Calculated properties

- AlCd2AgTe4 [Amm2]: PBE+D4 (remark: doubtful: the gap is so narrow that the bands may be inverted) direction-averaged hole mass mh (harmonic mean) 0.166 m_e
- Zn17La2 [R-3m]: DFT-PBE volume per atom 17 Å^3/atom [expt.: volume = 16.89 Å³/atom (diffraction)]
- MoWN2 [Pmm2], +0.75% axial strain in the [010] direction: SevenNet-l3i5 (machine-learned potential) lowest zone-centre optic mode frequency (negative when imaginary) 33.60 cm^-1
- epsilon-SnAg3 [Pmmn], +2.25% axial strain in the [100] direction: DFT-PBE maximum first-shell bond length around silver 3.068 Å, strain averaged over the two transverse directions -0.741 %
- CrLaO2S [P4/mmm]: DFT-PBE (remark: not the ground state) net magnetization 0.6 μB per atom
- PbGeTi2O6 [P4/mmm], at 5 GPa: DFT-PBEsol computed Eg 1.7 eV
- SnGeSiO6 [Cc]: SevenNet-0 (machine-learned potential) lowest zone-centre optic mode frequency (negative when imaginary) 83.94 cm^-1
- hexagonal close-packed Ti, (0001) in-plane biaxial strain of -0.8%: SevenNet-0 (machine-learned potential) (remark: without LO-TO splitting) highest optical phonon frequency at Γ 87 cm^-1
- In2GaSb3 [P3m1], +3% biaxial strain in the (10-10) plane: SevenNet-l3i5 (machine-learned potential) E(ε) − E(0) 10.57 meV atom⁻¹, average in-plane normal stress (+ tensile, − compressive) 1.626 GPa
- MgGeO3 [R32], +1.6% biaxial strain in the (11-20) plane: DFT (r2SCAN) E(ε) − E(0) 5.385 meV atom⁻¹, average in-plane normal stress (+ tensile, − compressive) 5.848 GPa
- Cu6ZnGe [P-6m2], -0.8% biaxial strain in the (0001) plane: DFT (LDA) electronic DOS in a window of about ±0.2 eV centered on the Fermi energy 0.289 states/eV per atom
- ZrS2 [P42/nmc]: PET-OMAD-S (machine-learned potential) volume per atom 20 Å^3/atom
- Mo2Nb2SSe7 [P3m1], -1.6% axial strain in the [1-100] direction: PBE+D3(BJ) (remark: doubtful) electronic DOS in a window of about ±0.4 eV centered on the Fermi energy 0.390 states/eV per atom
- PbGe [F-43m]: DFT-PBE electronic DOS in a window of about ±0.2 eV centered on the Fermi energy 0.201 states/eV per atom, avg. Fermi velocity vF 7.884 10⁵ m/s
- SnZrTe4, 2D form: DFT (LDA) work function Φ 5.4 eV
- ZnCd2NiMg2 [F222], +2% axial strain in the [100] direction: DFT-PBEsol electronic DOS in a window of about ±0.4 eV centered on the Fermi energy 0.302 states/eV per atom, E(ε) − E(0) 0.994 meV atom⁻¹, uniaxial normal stress (compression negative) 1.336 GPa
- rock-salt InAs, (111) in-plane biaxial strain of +1.6%: DFT-PBEsol electronic DOS in a window of about ±0.2 eV centered on the Fermi energy 0.553 states/eV per atom, avg. Fermi velocity vF 8.477 10⁵ m/s, E(ε) − E(0) 3.292 meV atom⁻¹, average in-plane normal stress (+ tensile, − compressive) 1.399 GPa
- PdCo2 [P4/mmm]: TPSS volume per atom 16 Å^3/atom
- W2VN3 [R32], R32 ordered phase, 58% dissimilar pairs: DFT (r2SCAN) electronic DOS in a window of about ±0.4 eV centered on the Fermi energy 0.476 states/eV per atom
- YCl3, 2D form: DFT (r2SCAN) computed Eg 5.6 eV
- ZnNiSe2 [R-3m]: DFT-PBEsol volume per atom 16 Å^3/atom
- TiO2(B) [C2/m], -1.2% biaxial strain in the (010) plane: DFT-PBEsol electron effective mass 2.21 m_e [expt.: unstrained TiO2 (anatase, I41/amd): electron mass = 1 m_e (smallest effective mass, slightly oxygen-deficient)]
- VW3S4Se4 [P3m1]: PBE+D3(BJ) mass density 7.872 g/cc, average nearest-neighbor distance ⟨dNN⟩ 2.435 Å, unit cell dimension a 3.215 Å, unit-cell edge length c 24.66 Å, mean distance d_avg of the 6 nearest atoms from the V site 2.411 Å
- B2 AgMg [Pm-3m]: PW91 volume per atom 18 Å^3/atom [expt.: volume = 17.64 Å³/atom (diffraction)]